Computed values

crystal & symmetry & system & method & remark & result & experimental value \\
\hline
Pt$_2$Pd$_2$Ni$_2$AlGa & Pmmm & (1,1) superlattice & PBEsol+DMFT & - & maximum PM-phase persistent d-shell moment 0.420 Bohr magnetons; largest instantaneous d-shell moment m$_{inst}$ 1.038 Bohr magnetons; effective mass enhancement 2.017 & - \\
Sc$_2$Rh$_4$Ni$_2$BC & P4/mmm & (1,1) superlattice & MS2 & doubtful: the average over energy may be far from the value at the Fermi level itself, and can even change the other way & electronic density of states near the Fermi level (within about 0.4 eV) 0.460 states/eV per atom & - \\
Pt2Mo-type VNi$_2$ & Immm & - & HSE12s & - & average volume per atom 10.9 A^3/atom & volume 11.57 Å³/atom (diffraction) \\
Li$_2$RuIrNi$_2$Ga$_2$ & P-4m2 & (2,2) superlattice & PBEsol & - & electronic density of states near the Fermi level (within about 0.4 eV) 0.632 states/eV per atom & - \\
BeAlGaTe$_4$ & I-4 & (1,1) superlattice & HSE06 & - & ΔE$_f$ -0.49 eV per atom & - \\
IrTeF & P3m1 & - & PET-MAD-S 1.6+D3(BJ) (machine-learned potential) & - & average volume per atom 18.6 A^3/atom & - \\
LaYTa2O8 & P2 & 1 + 1 superlattice & SevenNet-0 (machine-learned potential) & - & bulk modulus K 120 GPa & - \\
Cr$_3$Fe$_3$N$_2$ & P312 & (2,2) superlattice & PBEsol & - & average volume per atom 9.8 A^3/atom & - \\
LiPd2 & Fd-3m & - & WC & - & electronic density of states near the Fermi level (within about 0.4 eV) 0.470 states/eV per atom & - \\
Ti$_2$TaVN$_2$ & P4mm & - & PBEsol & - & electronic density of states near the Fermi level (within about 0.4 eV) 0.542 states/eV per atom & - \\
BSe (boron monoselenide) & - & nanosheet & HISS & - & ionization energy 6.43 eV & - \\
ZrVPt4Ga2 & P-3m1 & 2 + 2 superlattice & LDA & - & average volume per atom 15.8 A^3/atom & - \\
GdScCu$_4$ & Pmna & (2,2) superlattice & HSE06 & - & calculated band gap E$_g$ 0.00 eV & - \\
Co$_2$Pt & Pnma & - & SOGGA & - & electronic density of states near the Fermi level (within about 0.4 eV) 1.116 states/eV per atom; spin polarization near the Fermi level -51.82 %; largest atomic spin magnetic moment 1.765 Bohr magnetons & - \\
Pt$_3$PdCoNiSi$_6$ & Pm & - & r²SCAN & - & unit-cell parameter a 4.884 Å; lattice parameter b 3.313 Å; lattice parameter c 9.925 Å; crystal density 10.11 g/cm3; mean distance to the closest neighbouring atom 2.367 Å; β angle of the conventional unit cell 90.09 ° & - \\
Ga$_2$SnBi$_2$ & I4/mmm & - & vdW-DF-cx & - & ΔE$_f$ 0.08 eV per atom & - \\